First-principles data

Mn2Pd6Ag (C2/m), (100) surface plane, 8.2 Å thick by DFT-PBEsol (remark: not the ground state) → work function φ 4.54 eV
K2Li2SnTe4 (Fmm2) by MVS → hole conductivity effective mass (directional harmonic mean) 0.692 m_e
NbCrNi14 (P4/mmm), manganese dopant on a nickel site (Mn_Ni) (site 1 of 5), 1 out of 28 by DFT-PBEsol → cell length a 4.984 Å, length of lattice vector c 6.998 Å, avg. dopant–NN distance (12 neighbors) 2.500 Å, volume change per atom 0.622 %
RbLiSnBr5Cl (P1) by SevenNet-l3i5+D3(BJ) (machine-learned potential) → shear modulus (VRH average) 4.99 GPa, E_VRH 13.15 GPa, maximum zone-centre vibrational frequency of the computational cell 286.0 cm-1, mixing energy relative to RbLiSnCl6 and RbLiSnBr6 in the P312 structure -1.232 meV per atom, Poisson's ratio (Hill) 0.317, longitudinal acoustic velocity (polycrystalline average) 2.270 km/s
LaCu2Bi2S2O4 (I4/mmm), neutral Cu-on-S antisite, 33-atom cell, from the pure elements by r2SCAN+D3(BJ)-ATM → defect formation enthalpy ΔH_f 2.62 eV
ramsdellite TiO2 (Pnma), W substituting for Ti, 1 in 8 by SOGGA11 (remark: doubtful: the moment doesn't fit the electron count, so bands are partly filled on this k-mesh) → cell spin magnetic moment 1.519 μB, maximum spin magnetic moment on a single atom 0.355 μB
Sr3FeSn2O9 (P-3m1) by hybrid DFT (HSE06) → formation energy per atom -2.13 eV/atom
Ba2Ag2CoO2Se2 (I4/mmm) by DFT-PBEsol → cell volume per atom 19.0 Å3/atom [experiment: volume = 19.85 Å³/atom (298 K, diffraction)]
W3MoCu2Al10 (P4/mmm), Pb substituting for Al (next to 6 Al, 2 Cu, 1 Mo and 3 W), 1 in 20 by DFT (r2SCAN) → cell length a 5.356 Å, length of lattice vector c 8.255 Å, avg. dopant–NN distance (12 neighbors) 2.856 Å, volume change per atom 2.203 %
NiHgF6 (R-3), neutral lithium at an interstitial site (Li_i), calculated in a cell of 32 atoms by vdW-DF → cell spin magnetic moment 1 μB, maximum spin magnetic moment on a single atom 0.271 μB
Hf2Rh2In (P4/mbm), (100) surface plane, 11.3 Å thick by BLYP (remark: doubtful) → DOS within ~0.2 eV of E_F 0.531 states/eV per atom
V2Pd (Fd-3m), neutral N interstitial, 24-atom cell, Pd-rich by DFT (r2SCAN) → defect formation enthalpy ΔH_f 0.11 eV
Pt4Bi3SbAs4 (R3) by hybrid DFT (HSE06) → calculated band gap E_g 0.00 eV
BiIn2Sb3Te9 (Cm), 2D slab, 2-layer by BEEF-vdW → electron affinity χ 4.95 eV
CeCo2Ge2 (I4/mmm), (100) surface plane, 4.0 Å thick by SevenNet-0 (machine-learned potential) → E_surf 0.99 J m-2
delta-AuSn (P63/mmc), iron dopant on a gold site (Fe_Au), 1 out of 16 by DFT (r2SCAN) → cell length a 4.342 Å, length of lattice vector c 5.563 Å, avg. dopant–NN distance (8 neighbors) 2.760 Å, volume change per atom -1.261 %
Pd4Cu3Ga2 (P-3m1), (10-10) surface plane, 7.2 Å thick by DFT-PBEsol → work function φ 4.66 eV
SrB2MnO6 (R-3), neutral manganese-on-strontium antisite (Mn_Sr), 40-atom host supercell, chemical potentials taken from the elemental phases by TPSS (remark: doubtful: it includes the strain energy of another functional's geometry) → defect formation enthalpy ΔH_f 4.77 eV
Y6ScAlN8 (R-3m), neutral N vacancy (site 1 of 4), 48-atom cell by DFT (r2SCAN) → mean radial displacement of the defect's first coordination shell (positive outward) 0.115 Å, greatest distance moved by any host atom 0.151 Å
VZrCN (R-3m) by hybrid DFT (HSE06) → calculated band gap E_g 0.00 eV
C54 titanium disilicide, (110) surface plane, 8.2 Å thick by r2SCAN+D3(BJ) → DOS within ~0.2 eV of E_F 0.539 states/eV per atom
chalcopyrite cadmium silicon arsenide, tellurium dopant on a cadmium site (Te_Cd), 1 out of 8 by hybrid DFT (HSE06) → calculated widest DOS gap near the Fermi level E_F 0.761 eV, calculated electronic gap between occupied and empty levels 0.761 eV [experiment: undoped CdSiAs2 (I-42d): band gap = 1.6 eV]
tetragonal cesium superoxide (I4/mmm), neutral vacant oxygen site (Va_O), Cs-rich environment, 24 atoms per supercell by DFT (r2SCAN) → defect formation enthalpy ΔH_f 0.50 eV
SrIrIn2 (Cmcm), (001) surface plane, 4.0 Å thick by DFT (r2SCAN) → average nearest-neighbor distance 2.774 Å, height difference between the highest and lowest nuclei in the film 3.090 Å, minimum distance between any two atoms 2.709 Å
Au7Ag2 (P-31m), cadmium dopant on a gold site (Cd_Au) (next to 6 Ag and 6 Au), 1 out of 21 by r2SCAN+SOC (remark: doubtful: it includes the strain energy of another functional's geometry) → energy of substitution -0.17 eV
RhAuCu2 (P4/mmm) by DFT (LDA) → lowest zone-centre optic mode frequency (negative when imaginary) 100.5 cm-1
Pt5Sn (Cmmm), neutral Sn vacancy, 36-atom cell, Sn-rich by DFT (r2SCAN) → defect formation enthalpy ΔH_f 2.12 eV
TaNb3C2N2 (P-6m2), (11-20) surface plane, 4.5 Å thick by DFT-PBEsol → DOS within ~0.2 eV of E_F 0.722 states/eV per atom
LiBaBi (P63/mmc) by vdW-DF-cx → hole conductivity effective mass (directional harmonic mean) 0.116 m_e, shear modulus (VRH average) 23.52 GPa, E_VRH 55.57 GPa, elastic stiffness constant C11 68.79 GPa, elastic stiffness constant C12 11.82 GPa
Ni8Zn3Hg3Ge2 (Amm2) by DFT (r2SCAN) → cell volume per atom 13.3 Å3/atom
In2Ag12AlGa (I4/mmm) by MS-PBEl → reflectivity at 589 nm 81.33 %, RI at 589 nm 0.955, imaginary refractive index (589 nm) 4.080, RI at 193 nm 1.081, imaginary refractive index (193 nm) 1.517
cobalt(III) selenide (R-3c), (0001) surface plane, 10.3 Å thick by DFT (r2SCAN) → VBM depth below vacuum 4.89 eV